First-principles data

crystal	space group	system	method	remark	result	experiment
Mo4Se5Te3	P3m1	-	LDA	-	calculated smallest direct gap 0.903 eV	-
Ruddlesden-Popper Ti2Eu3O7	-	-	PBE+U	-	atomic volume 13.2 Å3/atom	-
SnTiBa2O6	P4/mmm	at 3 GPa	PBE	-	a-axis length 4.079 angstrom; lattice constant c 8.120 angstrom; crystallographic density Dx 6.602 g/cm3; average nearest-neighbor distance ⟨dNN⟩ 2.172 angstrom; shortest Sn–neighbor distance in the first coordination shell 2.040 angstrom; largest Sn–ligand distance in the first coordination shell 2.108 angstrom	-
SrBaAs	I4/mmm	-	SevenNet-l3i5 (machine-learned potential)	-	compression modulus 23 GPa	-
marcasite-type FeSe2	-	-	LDA	doubtful	wavenumber of the lowest-lying optical phonon at the Brillouin zone centre (negative if imaginary) 154.9 cm⁻¹	-
NbBiY2O7	Imma	-	HSE06	-	calculated smallest direct gap 3.124 eV	-
NbHfSrBaO6	F-43m	-	SevenNet-l3i5 (machine-learned potential)	-	enthalpy of formation -3.03 eV per atom	-
AuPt2Fe	P4/mmm	-	MACE-MPA-0 (machine-learned potential)	not the ground state	C44 79.83 GPa; Poisson's ratio (Voigt–Reuss–Hill average) 0.346; longitudinal acoustic velocity (polycrystalline average) 4.135 km/s; aggregate shear-wave velocity VS 2.008 km/s; θD from elastic constants 269.6 K	-
YTe2I2	-	sheet	HSE06@PBE	-	EA 4.31 eV	-
B7N6P	I-4m2	-	PET-OMAD-S (machine-learned potential)	-	C44 383.7 GPa	-
MoWP2As2	Cm	-	r2SCAN	-	a-axis length 11.47 angstrom; b-axis lattice constant 3.230 angstrom; lattice constant c 5.163 angstrom; crystallographic density Dx 8.538 g/cm3; average nearest-neighbor distance ⟨dNN⟩ 2.354 angstrom; β (conventional cell) 90.59 deg	-
TaLaO4	P2/c	on the lattice of YTaO4	PBEsol	-	average nearest-neighbor distance ⟨dNN⟩ 1.965 angstrom; avg. NN distance at the La site (8 neighbors) 2.379 angstrom	-
RbOH	Cmcm	+1% biaxial strain in the (001) plane	PBE0@PBE	-	calculated smallest direct gap 5.349 eV	-
In4Te2SeS	P3m1	-1% biaxial strain in the (0001) plane	PBE+D3(BJ)	-	calculated bandgap energy 0.21 eV	-
KF	Fm-3m	-1% uniaxial strain along [001]	PBE+D3(BJ)	without LO-TO splitting	highest-frequency Γ mode without LO–TO splitting 199 cm⁻¹	unstrained KF (Fm-3m): highest zone-centre phonon 185.8 cm⁻¹
V3O2F4	Pmn21	-	PBE	-	calculated bandgap energy 0.21 eV	-